{"compound": "Sr2Bi2O2Se3", "space_group": "C2/m", "system": "+3% biaxial strain parallel to (001), zero out-of-plane strain", "method": "hybrid DFT (HSE06)", "computed smallest direct gap [eV]": 1.762, "energy relative to the unstrained cell [meV/atom]": 12.73, "mean in-plane stress, positive in tension [GPa]": 2.494}
{"compound": "InGeP", "space_group": "P3m1", "method": "B1WC", "computed smallest direct gap [eV]": 0.792}
{"compound": "LiNbO3-type ZnTiO3", "system": "[0001]–[1-100] shear strain: +0.75%", "observed": "unstrained ZnTiO3 (R-3): band gap 3.1 eV", "method": "vdW-DF", "computed smallest direct gap [eV]": 3.044}
{"compound": "C10H18Br2N4S2Sn", "space_group": "P-1", "system": "ε_[010] = +1.2%, uniaxial", "method": "r2SCAN+D3(BJ)", "remark": "doubtful: the cells may differ in a second way, such as a distortion that only some of them made, so their differences needn't come from the stated change", "computed smallest direct gap [eV]": 3.843}
{"compound": "RbKCdO2", "space_group": "I4mm", "method": "hybrid DFT (HSE06)", "computed smallest direct gap [eV]": 2.992, "median energy of the optical transitions [eV]": 7.906}
{"compound": "Ag6SnSO8", "space_group": "I41/amd", "system": "(110) in-plane biaxial strain of +1%", "method": "hybrid DFT (HSE06)", "computed smallest direct gap [eV]": 0.556}
{"compound": "B5AlN4P2", "space_group": "R3", "system": "(0001) in-plane biaxial strain of -1%", "method": "hybrid DFT (HSE06)", "computed smallest direct gap [eV]": 3.590, "hole mass (harmonic mean over directions) [m_e]": 0.727, "energy relative to the unstrained cell [meV/atom]": 4.025, "mean in-plane stress, positive in tension [GPa]": -7.208}
{"compound": "Pb2ZnO2Cl2", "space_group": "C2/m", "method": "r2SCAN+rVV10", "computed smallest direct gap [eV]": 3.035}
{"compound": "Pb3Nb2O8", "space_group": "R-3m", "system": "cell parameters taken from Ba3Nb2O8", "method": "DFT (r2SCAN)", "computed smallest direct gap [eV]": 3.677}
{"compound": "BaNaBiS3", "space_group": "P21/m", "method": "hybrid DFT (HSE06)", "computed smallest direct gap [eV]": 2.018}
{"compound": "C4H5F2NO2", "space_group": "P21/c", "system": "at 4.5 GPa", "method": "DFT (LDA)", "computed smallest direct gap [eV]": 5.391}
{"compound": "Bi2Sb4SeTe8", "space_group": "Cm", "system": "(001) in-plane biaxial strain of +3.6%", "method": "evGW0@r2SCAN", "computed smallest direct gap [eV]": 0.303}
{"compound": "La6UO12", "space_group": "R-3", "system": "(0001) in-plane biaxial strain of +1%", "method": "r2SCAN+SOC", "computed smallest direct gap [eV]": 2.124}
{"compound": "GaAl3P3As", "space_group": "R3m", "method": "hybrid DFT (HSE06)", "computed smallest direct gap [eV]": 1.979, "hole mass (harmonic mean over directions) [m_e]": 0.294, "shear modulus (Hill average) [GPa]": 50.41, "Young's modulus (Hill average) [GPa]": 126.5, "elastic constant C11 [GPa]": 162.1, "elastic constant C12 [GPa]": 52.75}
{"compound": "alpha-PbO2-type GeO2", "space_group": "Pbcn", "observed": "GeO2 (rutile, P42/mnm): band gap 4.6 eV (single crystal, spectroscopic ellipsometry)", "method": "evGW@r2SCAN", "computed smallest direct gap [eV]": 5.187}
{"compound": "HfSnO4", "space_group": "Pmn21", "system": "+3% [001] uniaxial strain, lateral dimensions fixed", "method": "DFT (LDA)", "computed smallest direct gap [eV]": 1.837}
{"compound": "KTaO3", "space_group": "Pm-3m", "system": "(110) in-plane biaxial strain of -1%", "observed": "unstrained KTaO3 (Pm-3m): smallest direct gap 4.15 eV (295 K, spectroscopic ellipsometry)", "method": "hybrid DFT (HSE06)", "computed smallest direct gap [eV]": 4.127, "energy relative to the unstrained cell [meV/atom]": 3.723, "mean in-plane stress, positive in tension [GPa]": -4.485}
{"compound": "C10H9BrClNO2", "space_group": "P21", "system": "at 4 GPa", "method": "r2SCAN+rVV10+SOC", "computed smallest direct gap [eV]": 3.882}
{"compound": "Pb3SnS2Se2", "space_group": "Pmm2", "system": "ε_[100] = +1.5%, uniaxial", "method": "HSEsol", "computed smallest direct gap [eV]": 0.312}
{"compound": "WSe2", "space_group": "P-6m2", "system": "(0001) in-plane biaxial strain of -3%", "observed": "unstrained WSe2 (2H, P63/mmc): smallest direct gap 1.71 eV (77 K, A exciton transition energy, exciton binding not added)", "method": "DD-RSH-CAM", "computed smallest direct gap [eV]": 2.413}
{"compound": "C17H10N5O8S4", "space_group": "P-1", "method": "PBEsol+D3(BJ)", "computed smallest direct gap [eV]": 0.783}
{"compound": "Hg2NCl", "space_group": "P63/mmc", "method": "hybrid DFT (HSE06)", "computed smallest direct gap [eV]": 2.832, "hole mass (harmonic mean over directions) [m_e]": 0.970}
{"compound": "C5H3Cl2HgI2Bi", "space_group": "C2/c", "method": "DFT (LDA)", "computed smallest direct gap [eV]": 1.490}
{"compound": "SiC", "space_group": "Pnnm", "observed": "SiC (cubic, F-43m): smallest direct gap 6.0 eV (300 K)", "method": "r2SCANh", "computed smallest direct gap [eV]": 1.962}
{"compound": "CsB3S5", "space_group": "P1", "system": "+3% uniaxial strain along [100]", "method": "DFT (LDA)", "computed smallest direct gap [eV]": 2.484}
{"compound": "LaInS2", "space_group": "R-3m", "system": "(0001) in-plane biaxial strain of +3%", "method": "MS2", "computed smallest direct gap [eV]": 2.082}
{"compound": "Ca4TiN4", "space_group": "P-1", "method": "r2SCANh", "computed smallest direct gap [eV]": 2.628}
{"compound": "LiHfRhGe", "space_group": "F-43m", "method": "DFT (LDA)", "computed smallest direct gap [eV]": 2.155}
{"compound": "N-Nb2O5", "space_group": "C2/m", "system": "+1% biaxial strain in the (001) plane", "observed": "unstrained Nb2O5 (orthorhombic T-phase, Pbam): band gap 3.42 eV (powder, UV-vis spectroscopy)", "method": "r2SCAN+SOC", "computed smallest direct gap [eV]": 2.615}
{"compound": "C16H8F6O6S2", "space_group": "P-1", "system": "at 6 GPa", "method": "HSE06+D3", "computed smallest direct gap [eV]": 2.305}
{"compound": "ScInGaCoO6", "space_group": "R3", "method": "PBE0", "computed smallest direct gap [eV]": 5.346}
{"compound": "Cd3Be2Se4Te", "space_group": "Imm2", "method": "DFT (r2SCAN)", "computed smallest direct gap [eV]": 1.206}